Calculated properties

| Crystal | Space group | Case | lab value | Method | Remark | Result |
|---|---|---|---|---|---|---|
| silicon(IV) oxide | P6<sub>3</sub>22, hexagonal | F<sub>O</sub> defect (site 2 of 2), 1 in 24 | - | PBE | - | cell length a 5.103 Å; cell length c 8.785 Å; average bond length at the dopant site (2 nearest neighbors) 1.929 Å; relative change in mean atomic volume 1.889 % |
| ordered Hf<sub>0.5</sub>Ti<sub>0.5</sub>Si<sub>2</sub> | Amm2, orthorhombic | Ga<sub>Si</sub> defect (site 3 of 4), 5% Ga | - | PBE | - | cell length a 3.621 Å; cell length b 3.621 Å; cell length c 14.14 Å; average bond length at the dopant site (8 nearest neighbors) 2.683 Å; relative change in mean atomic volume 0.487 % |
| ordered InP<sub>0.75</sub>As<sub>0.25</sub> | Amm2, orthorhombic | neutral In<sub>P</sub> defect (site 2 of 2), 32-atom cell | - | PBEsol | doubtful | net μ<sub>spin</sub> per cell 0.461 μ_B; maximum spin magnetic moment on a single atom 0.056 μ_B |
| orthorhombic sodium borofluoride (001) | - | 6.9 Å film | - | PBEsol | - | CBM depth below vacuum 1.4 eV |
| Mg4SiGe | P4/mmm | neutral Ge-on-Si antisite, 24-atom cell, from the pure elements | - | LAK | doubtful: it includes the strain energy of another functional's geometry | defect formation enthalpy ΔH<sub>f</sub> -0.2 eV |
| graphite (C) | P63/mmc | neutral H interstitial, 36-atom cell | - | PBE | doubtful: the moment doesn't fit the electron count, so bands are partly filled on this k-mesh | net μ<sub>spin</sub> per cell 0.702 μ_B; maximum spin magnetic moment on a single atom 0.047 μ_B |
| 15R-ZnS | R3m | neutral S vacancy (site 3 of 5), 40-atom cell, S-rich | - | LDA | - | defect formation enthalpy ΔH<sub>f</sub> 4.0 eV |
| SnCuO<sub>2</sub> | P4mm, tetragonal | free-standing 2D crystal, 2 layers | - | LDA | doubtful | total DOS at the Fermi energy 0.264 states/eV per atom |
| In<sub>2</sub>GaS<sub>4</sub> | P3m1, trigonal | neutral V<sub>In</sub> defect (4-fold site), 28-atom cell | - | r2SCAN+rVV10 | doubtful | density of states within about 0.4 eV of the Fermi energy 0.116 states/eV per atom |
| BST 50/50 | Pm, monoclinic | neutral V<sub>O</sub> defect (site 1 of 4), 30-atom cell, from the pure elements | - | MACE-MPA-0+D3(BJ) (machine-learned potential) | - | defect formation enthalpy ΔH<sub>f</sub> 5.3 eV |
| Ga<sub>3</sub>As<sub>2</sub>Sb | Cm, monoclinic | neutral As<sub>Sb</sub> defect, 30-atom cell | - | PBEsol0 | - | calculated largest energy gap near the Fermi level 1.308 eV; calculated energy of the lowest unoccupied state relative to the highest occupied state 1.308 eV |
| AlBN<sub>2</sub> | R3m, rhombohedral | neutral V<sub>N</sub> defect (next to 1 B), 28-atom cell, from the pure elements | - | r2SCAN | doubtful | defect formation enthalpy ΔH<sub>f</sub> 4.9 eV |
| tetragonal spinel dizinc titanate | - | neutral Zn<sub>Ti</sub> defect, 28-atom cell | - | PBEsol+U | doubtful | net μ<sub>spin</sub> per cell 0.000 μ_B |
| In<sub>3</sub>AlGa<sub>2</sub>P<sub>5</sub>As | P1, triclinic | - | - | WC | doubtful: it includes the strain energy of another functional's geometry | formation energy from the elements -0.3 eV atom⁻¹ |
| bromellite (beryllium monoxide) | - | (10-10) surface, 18.7 Å film | BeO (P63mc): electron affinity 1.5 eV | PBEsol | - | CBM depth below vacuum 1.3 eV |
| Au<sub>2</sub>ZnSiO<sub>4</sub> | P-3m1, trigonal | - | - | PBE+D3(BJ) | doubtful | density of states within about 0.4 eV of the Fermi energy 0.538 states/eV per atom |
| Si<sub>3</sub>C | P-4m2, tetragonal | P<sub>Si</sub> defect (next to 4 Si), under +1.2% of biaxial strain in the (001) plane, 1 in 24 | - | PBEsol | - | density of states within about 0.4 eV of the Fermi energy 0.108 states/eV per atom |
| MgTiGeO<sub>5</sub> | Amm2, orthorhombic | - | - | PBEsol | - | cell length a 9.882 Å; cell length b 3.678 Å; cell length c 9.731 Å |
| HfTiSiGe | Pmmm, orthorhombic | - | - | PBE | - | mean Hf–neighbor distance (12 nearest neighbors) 2.903 Å |
| Sn<sub>2</sub>GeSi<sub>3</sub>N<sub>8</sub> | Pm, monoclinic | - | - | HSE06@PBE | - | calculated largest energy gap near the Fermi level 3.307 eV; calculated energy of the lowest unoccupied state relative to the highest occupied state 3.307 eV |
| NiO | Fm-3m | - | ordered moment 1.698 μB (for Ni, 300 K, neutron powder diffraction) | PBEsol | doubtful: the k-mesh, or the interpolation on it, may be too coarse | spin polarisation near the Fermi level -16.75 %; maximum spin magnetic moment on a single atom 0.565 μ_B |
| ScBiO<sub>2</sub>Se | Cmcm, orthorhombic | - | - | PBEsol0 | doubtful: it includes the strain energy of another functional's geometry | ΔE<sub>mix</sub> vs. I4/mmm Bi<sub>2</sub>O<sub>2</sub>Se and I4/mmm Sc<sub>2</sub>O<sub>2</sub>Se 45.06 meV atom⁻¹ |
| fcc gold | - | neutral Au<sub>i</sub> defect, 27-atom cell | - | PBE | doubtful | density of states within about 0.4 eV of the Fermi energy 0.293 states/eV per atom |
| chalcopyrite copper indium selenide | - | - | volume 24.26 Å³/atom (diffraction) | PBE | - | V/N 25 Å³/atom |
| WMoTe<sub>2</sub>Se<sub>2</sub> | - | free-standing 2D crystal | - | Stillinger-Weber (force field) | - | enthalpy of mixing from the two-dimensional end members WMoSe<sub>4</sub> and WMoTe<sub>4</sub> of the same structure type 26.08 meV atom⁻¹ |
| ordered In<sub>0.6</sub>Ga<sub>0.4</sub>As (100) | Imm2, orthorhombic | 6.3 Å film | - | PBE0 | - | calculated lowest direct bandgap 1.828 eV |
| TlInP<sub>2</sub>S<sub>7</sub> | C2, monoclinic | Ge<sub>P</sub> defect, 1 in 6 | - | r2SCAN | doubtful: it includes the strain energy of another functional's geometry | ΔE<sub>sub</sub> 1.1 eV |
| VCoSi | F-43m | (110) surface, 7.6 Å film | - | r2SCAN | - | calculated E<sub>g</sub> 0.0 eV |
| Co<sub>4</sub>HfZrSi<sub>2</sub>Ge<sub>2</sub> | Amm2, orthorhombic | - | - | PBE | - | density of states within about 0.4 eV of the Fermi energy 0.657 states/eV per atom; ΔE<sub>mix</sub> vs. Cmmm Co<sub>4</sub>HfZrSi<sub>4</sub> and Cmmm Co<sub>4</sub>HfZrGe<sub>4</sub> 3.595 meV atom⁻¹ |
| NbV2Si6 | C222 | - | - | PBEsol | - | formation energy from the elements -0.6 eV atom⁻¹ |
| monoclinic dilithium carbonate (001) | - | 5.8 Å film | bulk Li2CO3 (C2/c): optical gap 7.5 eV (roughly, between 7.1 and 7.6 eV by the onset's assumed shape, at 295 K, by reflection electron energy loss spectroscopy) | RPBE | - | calculated E<sub>g</sub> 4.8 eV |
| GaAlN2 | P3m1 | neutral Ga vacancy (site 1 of 2), 32-atom cell | - | PBEsol | doubtful: the moment doesn't fit the electron count, so bands are partly filled on this k-mesh | net μ<sub>spin</sub> per cell 2.818 μ_B; maximum spin magnetic moment on a single atom 0.438 μ_B |